Computed values

formula	symmetry	case	functional	volume per atom [Å^3/atom]	experiment
GaB<sub>2</sub>NAs<sub>2</sub>	P3m1, #156	-	rSCAN	13	-
LaAg<sub>3</sub>Zn<sub>2</sub>	P6/mmm, #191	-	r²SCAN	20	-
Al<sub>2</sub>BAs<sub>3</sub>	Imm2, #44	ε<sub>biax</sub> = +0.5% in the (100) plane	GGA-PBEsol	20	-
BaPtInSn<sub>2</sub>	Imm2, #44	ε<sub>biax</sub> = -1.6% in the (001) plane	rev-vdW-DF2	28	-
rock-salt silver monochloride	Fm-3m, #225	-	GGA-PBEsol	20	volume = 21.33 Å³/atom (diffraction)
ZnHg<sub>3</sub>Te<sub>4</sub>	Amm2, #38	-	PET-OMAD-S (machine-learned potential)	35	-
SnPb4SeTe4	C2/m	-1% uniaxial strain along [001]	r²SCAN	33	-
Zr<sub>5</sub>TaC<sub>2</sub>N<sub>4</sub>	P-6m2, #187	-	PET-OMAD-S (machine-learned potential)	12	-